Ta2NbZrGe2 in P4mm | LDA | V/N: 17.1 A^3/atom
half-Heusler SnAuSc | r²SCAN | V/N: 22.6 A^3/atom [lab value: volume 22.04 Å³/atom (diffraction)]
CaCs2I4 in I4/mmm, biaxially strained by -0.8% in the (001) plane | r²SCAN | V/N: 51.2 A^3/atom
Pd2Ti in I4/mmm, [001] axis strained uniaxially by -2% | MEAM (force field) | V/N: 15.1 A^3/atom
NbZrSi in Ima2 | PBEsol | V/N: 17.3 A^3/atom
InPdMg5 in P4/mmm | PBEsol | V/N: 20.9 A^3/atom
HgI in I4/mmm | PBEsol+D3(BJ) (remark: doubtful: it relaxed to a cell whose proportions differ from the given one's by over 8%) | V/N: 31.6 A^3/atom [lab value: volume 35.39 Å³/atom (diffraction)]
CuIr2Ag in P4/mmm | PET-OMat-S (machine-learned potential) | V/N: 14.7 A^3/atom